MACE-MPA-0 (machine-learned potential) run on C1 Mo1 N2 Nb2 (space group P-6m2) finished: lowest optical phonon at the zone centre (negative if imaginary) = 104.7 cm⁻¹
MACE-MPA-0 (machine-learned potential) run on Zn4SSeTe2 (space group P2/m) finished: lowest optical phonon at the zone centre (negative if imaginary) = -85.41 cm⁻¹
DFT (LDA) run on Mo1 Se4 W1 (space group P-6m2), +1.2% biaxial strain in the (0001) plane finished: lowest optical phonon at the zone centre (negative if imaginary) = 29.15 cm⁻¹
PBE+D3(BJ) run on Br1 S1 Sb1 (space group Pnma) finished: lowest optical phonon at the zone centre (negative if imaginary) = 29.98 cm⁻¹
DFT-PBEsol run on cristobalite-type BAsO4 (space group I-4) finished: lowest optical phonon at the zone centre (negative if imaginary) = 203.3 cm⁻¹, mean electronic relative permittivity = 3.095, long-wavelength refractive index (mean over directions) = 1.759, birefringence (extraordinary less ordinary index) = 0.024 [experiment: refractive index = 1.68 (tetragonal, at 589 nm)]
DFT-PBEsol run on Cu1 F1 P1 Sn1 (space group P4/mmm) finished: lowest optical phonon at the zone centre (negative if imaginary) = -76.08 cm⁻¹
DFT-PBE run on rock-salt TiN (space group Fm-3m), +2.25% biaxial strain in the (001) plane finished: lowest optical phonon at the zone centre (negative if imaginary) = 438.5 cm⁻¹
PET-OMat-S (machine-learned potential) run on Fe4 Ni3 (space group C2/m) finished: lowest optical phonon at the zone centre (negative if imaginary) = -61.25 cm⁻¹
MACE-MPA-0 (machine-learned potential) run on La1 Lu2 O6 Sc1 (space group P3m1) finished: lowest optical phonon at the zone centre (negative if imaginary) = 59.41 cm⁻¹
DFT-PBE run on Si5C4Ge (space group I-4), +1% biaxial strain in the (001) plane finished: lowest optical phonon at the zone centre (negative if imaginary) = 218.1 cm⁻¹
MACE-MPA-0 (machine-learned potential) run on Al1 Co1 Cu1 Ti1 (space group P4mm) (remark: doubtful: it relaxed to a cell whose proportions differ from the given one's by over 8%) finished: lowest optical phonon at the zone centre (negative if imaginary) = 135.0 cm⁻¹
PET-OMat-S (machine-learned potential) run on Li2 Pb1 (space group Fd-3m), on the lattice of Ga2Pb finished: lowest optical phonon at the zone centre (negative if imaginary) = 18.09 cm⁻¹
rev-vdW-DF2 run on B2 N1 P1 (space group P-6m2) finished: lowest optical phonon at the zone centre (negative if imaginary) = -222.5 cm⁻¹
DFT-PBEsol run on hcp Al (space group P63/mmc) finished: lowest optical phonon at the zone centre (negative if imaginary) = 148.0 cm⁻¹
PET-OMat-S (machine-learned potential) run on As4 Ga2 In3 P1 (space group R3m) finished: lowest optical phonon at the zone centre (negative if imaginary) = 33.69 cm⁻¹
PET-OMat-S (machine-learned potential) run on Ge1 Ni2 Pt2 Si3 (space group Pm) finished: lowest optical phonon at the zone centre (negative if imaginary) = 74.31 cm⁻¹
DFT-PBE run on β-Si3N4 (space group P6_3/m) finished: lowest optical phonon at the zone centre (negative if imaginary) = 176.8 cm⁻¹, mean electronic relative permittivity = 4.267, long-wavelength refractive index (mean over directions) = 2.066, birefringence (extraordinary less ordinary index) = 0.020 [experiment: electronic permittivity = 4, refractive index = 2.05 (β, at 589 nm, least principal value, depends strongly on additives or impurities)]
DFT-PBEsol run on Ca1 Na1 P1 (space group P-62m) finished: lowest optical phonon at the zone centre (negative if imaginary) = 130.7 cm⁻¹
vdW-DF-cx run on Mo1 Ru1 (space group P-6m2), at 7.5 GPa finished: lowest optical phonon at the zone centre (negative if imaginary) = 141.9 cm⁻¹
DFT-PBEsol run on C2 Si1 Zr1 (space group R3m), +3.6% biaxial strain in the (0001) plane, other dimensions held finished: lowest optical phonon at the zone centre (negative if imaginary) = 145.3 cm⁻¹
r²SCAN+rVV10 run on Mo3 O12 W1 (space group Pm) finished: lowest optical phonon at the zone centre (negative if imaginary) = 47.08 cm⁻¹
DFT-PBEsol run on Ge1 P1 Te2 Ti1, free-standing 2D crystal, +1% biaxial strain in its plane finished: lowest optical phonon at the zone centre (negative if imaginary) = 48.45 cm⁻¹
SevenNet-0 (machine-learned potential) run on GaBP2 (space group P3m1), +2% biaxial strain in the (0001) plane finished: lowest optical phonon at the zone centre (negative if imaginary) = 135.8 cm⁻¹
EAM (force field) run on Co1 Mo2 (space group Fm-3m) finished: lowest optical phonon at the zone centre (negative if imaginary) = 193.6 cm⁻¹